{"formula": "Al₅GaN₄P₂", "sg": "P3m1", "xc": "PET-OMAD-S (machine-learned potential)", "bulk modulus [GPa]": 137}
{"formula": "La2Ag4ZnIn3", "sg": "Amm2", "case": "+2.25% shear strain between [100] and [010]", "xc": "HSE12", "energy relative to the unstrained cell [meV/atom]": 1.607, "shear stress [GPa]": 0.903}
{"formula": "SnSc₂PbO₆", "sg": "R3", "xc": "vdW-DF3-opt2", "volume [Å³/atom]": 13.1}
{"formula": "Mo₂WTaP₄", "sg": "Pmm2", "xc": "r2SCAN+D3(BJ)-ATM", "density of states within about 0.2 eV of the Fermi level [states/eV per atom]": 0.417}
{"formula": "δ′-niobium nitride", "observed": "NbN (hexagonal epsilon, P63/mmc): bulk modulus 373 GPa (ceramic, 300 K, ultrasonic measurements)", "xc": "GGA-PBEsol", "bulk modulus [GPa]": 343}
{"formula": "V₂ScYO₈", "sg": "I4̄", "case": "(001) biaxial strain, ε = +1.5%", "xc": "GGA-PBEsol", "remark": "without LO-TO splitting", "highest zone-center phonon frequency [cm-1]": 814}
{"formula": "AuNb₈", "sg": "I4/mmm", "xc": "GGA-PBEsol", "volume [Å³/atom]": 17.5}
{"formula": "LiIBr2", "sg": "P63/mmc", "case": "-1% uniaxial strain along [1-100]", "xc": "HSE", "theoretical band gap [eV]": 1.72}
{"formula": "YSF", "sg": "P63mc", "xc": "DSH", "theoretical band gap [eV]": 5.18}
{"formula": "MoNb₂Ta", "sg": "Immm", "xc": "r2SCAN+SOC", "density of states within about 0.2 eV of the Fermi level [states/eV per atom]": 0.906, "mean Fermi velocity [10⁵ m/s]": 4.689}
{"formula": "PbNaSeI", "sg": "R3m", "xc": "GGA-PBEsol", "long-wavelength refractive index (mean over directions)": 2.614}
{"formula": "Ga₂Ag₂Sr", "sg": "I4/mmm", "xc": "mBEEF", "theoretical band gap [eV]": 0.00}
{"formula": "CrSbF₆", "sg": "R3̄", "case": "+1.5% [11̄00]/[0001] shear strain", "xc": "PET-OMat-S (machine-learned potential)", "lowest optical phonon at the zone centre (negative if imaginary) [cm⁻¹]": 38.64}
{"formula": "ordered Sn₀.₂₅Si₀.₇₅", "sg": "P6̄m2", "case": "with the lattice vectors of GeSi₃", "xc": "r²SCAN", "density of states within about 0.2 eV of the Fermi level [states/eV per atom]": 0.111}
{"formula": "Ga₂CoFe", "sg": "C2/m", "xc": "GGA-PBEsol", "volume [Å³/atom]": 11.5}
{"formula": "SiHF₃ (trifluorosilane)", "sg": "Cmc2₁", "xc": "rVV10", "remark": "without LO-TO splitting", "highest zone-center phonon frequency [cm-1]": 2334}